Computed values

According to DFT-PBE, ScNbSi2 [Pmc21] (-1.5% biaxial strain in the (001) plane) has a lattice constant a of 3.674 Å, a lattice constant b of 5.106 Å, a lattice constant c of 6.878 Å, a density of 4.995 g/cm³, a mean distance to the nearest neighbour of 2.525 Å and a shortest distance from Si to its first shell of neighbours of 2.404 Å.

According to DFT (r2SCAN), HfTe [P-6m2, no. 187] has a lowest optical phonon at the zone centre (negative if imaginary) of 176.1 cm⁻¹.

At the RPBE level, Pb3BeS3Se [R3m, no. 160] shows a volume of 31 Å³ per atom.

At the DFT (r2SCAN) level, SbBN2 [P3m1, no. 156] shows a density of states within about 0.2 eV of the Fermi level of 0.221 states/eV per atom and a mean Fermi velocity of 4.625 10⁵ m/s.

At the DFT-PBEsol level, rock-salt barium monosulfide shows a lattice constant a of 6.343 Å, a density of 4.410 g/cm³, a mean distance to the nearest neighbour of 3.171 Å and a shortest distance from Ba to another atom of 3.171 Å. Experiment gives BaS (Fm-3m) a = 6.37 Å (rocksalt, 298 K) and a density of 4.3 g/cm³ (cubic, 293 K).

At the DFT-PBEsol level, AgTh2 [I4/mcm, no. 140] shows a volume of 27 Å³ per atom. As measured, AgTh2 (I4/mcm) has a volume of 28.06 Å³/atom (diffraction).

According to DFT (r2SCAN), CrNa2I6O18 [P-1, no. 2] has a net magnetic moment of 0.1 μB per atom.

According to DFT-PBEsol, Mg2HgSeTe2 [P3m1, no. 156] has a calculated smallest direct gap of 0.378 eV.

According to MACE-MPA-0 (machine-learned potential), tetragonal rutile tin(IV) oxide (uniaxial [001] strain of -1.5%) has a lowest optical phonon at the zone centre (negative if imaginary) of 110.2 cm⁻¹.

According to DFT (r2SCAN), Pb3SnGe4 [P-43m, no. 215] has a density of states within about 0.2 eV of the Fermi level of 0.108 states/eV per atom.

According to DFT-PBEsol, Ga3V3N8 [P-6] (-0.8% uniaxial strain along [11-20]) has a volume of 13 Å³ per atom.

At the PET-OMat-S (machine-learned potential) level, FeLa2O4 [I4/mmm, no. 139] shows an elastic constant C44 of 40.65 GPa, a Poisson's ratio (Hill average) of 0.321, a longitudinal speed of sound in a polycrystal of 5.163 km/s, a transverse speed of sound in a polycrystal of 2.654 km/s and an elastic Debye temperature of 367.7 K.

According to DFT-PBE, Cd4Pd3 [C2/m, no. 12] has a mean distance from the Pd site to its first shell of neighbours of 2.808 Å.

According to r2SCAN+D3(BJ)-ATM, TiHf3N4 [Cmmm, no. 65] has an elastic Debye temperature of 564.8 K.

According to PBE+U, CuGd3SiS7 [P63, no. 173] has a largest spin moment on one atom of 6.860 μB.

According to DFT (LDA), CsLiPb2Cl6 [P4/mmm] (at 1.5 GPa) has a mean electron effective mass of 0.41 electron masses.

At the optB86b-vdW level, tetragonal perovskite barium metatitanate shows a calculated smallest direct gap of 2.343 eV. Experiment gives it a smallest direct gap of 3.05 eV (298 K, optical absorption).

At the r2SCAN+D3(BJ) level, alpha-beryllium dichloride [Ibam, no. 72] (biaxially strained by -2% in the (100) plane) shows a lattice constant a of 5.259 Å, a lattice constant b of 9.539 Å, a lattice constant c of 5.099 Å, a density of 2.075 g/cm³, a mean distance to the nearest neighbour of 2.017 Å and a shortest distance from Be to its first shell of neighbours of 2.017 Å. Measurements on BeCl2 (Ibam) find a = 5.285, b = 9.807, c = 5.227 Å (diffraction, on the paper's own axes). Measurements on unstrained BeCl2 (orthorhombic, Ibam) find a density of 1.9 g/cm³ (298 K).

According to HSEsol, lacunar spinel AlMo4S8 [F-43m, no. 216] has a net magnetic moment of 0.1 μB per atom.

At the PBEsol+U level, SnHfPb2O6 [I4mm, no. 107] (fixed Pb2HfTiO6 cell) shows a hole mass (harmonic mean over directions) of 0.554 m_e.

According to SCAN, SnCSi14 [P-42m, no. 111] (remark: doubtful: it includes the strain energy of another functional's geometry) has a formation energy of 0.1 eV per atom.

At the AM05 level, BiAsO4 [I41/a] shows a mean electron effective mass of 0.55 electron masses.

At the DFT (r2SCAN) level, 2H-carborundum (biaxially strained by -0.75% in the (0001) plane) (remark: without LO-TO splitting) shows a highest zone-center phonon frequency of 854 cm⁻¹. Experiment gives unstrained SiC (3-layer polytype, F-43m) a highest zone-centre phonon of 795 cm⁻¹ (Raman).

At the GW (G0W0 from PBE) level, Rb2PtH6 [Fm-3m] shows a calculated smallest direct gap of 6.460 eV.